How well do first-principles methods describe HgF2 (Fm-3m)?

Lattice constant a. Calculations give 5.592 Å with rev-vdW-DF2, 5.552 Å with r2SCAN, 5.546 Å with PBEsol, 5.736 Å with vdW-DF2, 5.565 Å with HSE06, 5.647 Å with PBE, 5.561 Å with PBE0, 5.453 Å with LDA, 5.509 Å with r2SCAN0, 5.532 Å with r2SCAN+D3, 5.53 Å with r2SCANh, 5.527 Å with HSE06+D3, 5.521 Å with r2SCAN+rVV10 and 5.537 Å with SCAN. In the lab it is 5.54 Å (fluorite type), 5.55 Å (fluorite type (C1)), 5.537 Å and 5.551 Å (fluorite or antifluorite).

Cohesive energy. Calculations give 2.13 eV/atom with RPA, on the r2SCAN structure, 2.49 eV/atom with r2SCAN+rVV10, 2.35 eV/atom with r2SCAN, 2.37 eV/atom with AFQMC, on the r2SCAN structure and 2.22 eV/atom with PBE. Experiment gives 2.25 eV per atom (heats of formation).

Bulk modulus. Calculations give 105 GPa with r2SCAN, 101.6 GPa with PBEsol, 89.8 GPa with optB88-vdW, 111 GPa with r2SCAN+rVV10, 94.68 GPa with MACE-MPA-0 (machine-learned potential), 119.1 GPa with revPBE+D3, 119.7 GPa with LDA, 85.8 GPa with PBE, 104.8 GPa with PET-OMAD-S (machine-learned potential), 124.4 GPa with PBEsol+D3(BJ), 107.8 GPa with r2SCAN+D4 and 119.7 GPa with LDA+U. Experiment gives 94.4 GPa (powder, high-pressure X-ray diffraction).

Formation energy. Calculations give -1.492 eV/atom with HSE06, -1.524 eV/atom with rVV10, -1.51 eV/atom with RPA, on the r2SCAN structure, -1.22 eV/atom with revPBE, -1.614 eV/atom with r2SCAN, -1.414 eV/atom with PBEsol, -1.631 eV/atom with PET-MAD-S 1.6 (machine-learned potential), -1.411 eV/atom with OFR2, -1.492 eV/atom with HSE06+D3, -1.391 eV/atom with PBE, -1.404 eV/atom with MACE-MPA-0 (a learned potential that was trained on PBE), at its own relaxed structure and not DFT's, -1.436 eV/atom with BEEF-vdW, -1.763 eV/atom with optB88-vdW and -1.506 eV/atom with PBE0. Experiment gives -400 kJ/mol, or -1.38 eV/atom (formation enthalpy, 298 K), -422.6 kJ/mol, or -1.46 eV/atom (formation enthalpy, fluorite (C1), 298.15 K) and -418 kJ/mol, or -1.44 eV/atom (formation enthalpy, 298 K).

Volume. Calculations give 15.73 Å³/atom with vdW-DF2, 14.68 Å³/atom with LAK, 14.09 Å³/atom with r2SCANh, 13.53 Å³/atom with PBEsol+D3(BJ), 15.62 Å³/atom with vdW-DF, 14.1 Å³/atom with r2SCAN+D3, 14.98 Å³/atom with PBE, 15.19 Å³/atom with MACE-MPA-0 (a learned potential that was trained on PBE), at its own relaxed structure and not DFT's, 13.57 Å³/atom with LDA, 14.9 Å³/atom with CHGNet 0.3.0 (machine-learned potential), 14.23 Å³/atom with r2SCAN, 14.33 Å³/atom with PBE0, 15.04 Å³/atom with PET-OMat (a learned potential that was trained on PBE), at its own relaxed structure and not DFT's and 14.93 Å³/atom with MACE-MPA-0+D3(BJ) (machine-learned potential). Measurements give 14.17 Å³/atom (diffraction).